Computed values

Calculations on SrMg2Ir4Si4 (I-42m) (-2% uniaxial strain along [100]) with PET-MAD-S 1.6 (machine-learned potential) yield an energy relative to the unstrained cell of 4.478 meV/atom and a uniaxial stress, positive in tension of -3.932 GPa.
Calculations on HfSSe (P63mc) (+0.75% uniaxial strain along [1-100]) with r²SCAN+rVV10 yield a volume of 24.1 Å³/atom.
Calculations on CaCdNb4O12 (C2/m) with HSE06+BSE yield a binding energy of the lowest direct exciton of 0.547 eV, an energy of the lowest bright exciton of 4.364 eV and a refractive index at 589 nm with excitons of 2.316.
Calculations on Sc2CI2 (R-3m) (started as C2/m) with HSE06+D3 yield a theoretical band gap of 0.71 eV.
With PET-MAD-S 1.6 (machine-learned potential), we obtain for AgAu4PdSn2 (Pmm2) a volume of 18.6 Å³/atom.
Calculations on Mg4Rh2IrAu (R-3m) with HSE06 yield a theoretical band gap of 0.00 eV.
With r²SCAN, we obtain for MnZnCd2In3 (C2/m) a spin polarisation near the Fermi level of -10.37 % and a largest spin moment on one atom of 4.111 μB.
When Ru (P63/mmc) is measured, the volume is 13.57 Å³/atom (diffraction). With r²SCAN, we obtain for hcp Ru (P63/mmc) a volume of 13.5 Å³/atom.
In the lab, unstrained GaP0.6As0.4 (alloy, F-43m) shows a band gap of 2.1 eV (300 K). With rSCAN, we obtain for ordered GaP0.6As0.4 (C2) (-3% biaxial strain in the (010) plane) a theoretical band gap of 1.45 eV.
With MGGAC, we obtain for ScCo2TaO6 (R3) a magnetic moment of 0.02 μB/atom.
With PBEsol, we obtain for Mg3Cd2ZnSe6 (P3m1) an elastic constant C13 of 36.38 GPa, an elastic constant C33 of 82.91 GPa, an elastic constant C44 of 13.93 GPa, a Poisson's ratio (Hill average) of 0.359, a longitudinal speed of sound in a polycrystal of 4.045 km/s and a transverse speed of sound in a polycrystal of 1.898 km/s.
Calculations on GdSbO4 (I41/a) with PBEsol yield an electron effective mass of 0.40 m_e.
With HISS, we obtain for KMnCl3 (Pm-3m) a volume of 25.5 Å³/atom.
With r²SCAN, we obtain for HfZrNi8As4 (Cmmm) (+1% biaxial strain in the (100) plane) a lattice constant a of 9.811 Å, a lattice constant b of 10.03 Å, a lattice constant c of 3.760 Å, a density of 9.322 g/cm³, a mean distance to the nearest neighbour of 2.404 Å and a shortest distance from Ni to its first shell of neighbours of 2.335 Å.
Calculations on Ti2Si2O7 (C2/m) (+1.5% uniaxial strain along [010]) with HSE06 (remark: doubtful: the run may have ended in a false, metastable or unconverged electronic or spin state) yield a theoretical band gap of 0.00 eV.
With r²SCAN, we obtain for CrCo5 (Cmmm) a density of states within about 0.2 eV of the Fermi level of 0.935 states/eV per atom, a spin polarisation near the Fermi level of -0.12 % and a largest spin moment on one atom of 2.054 μB.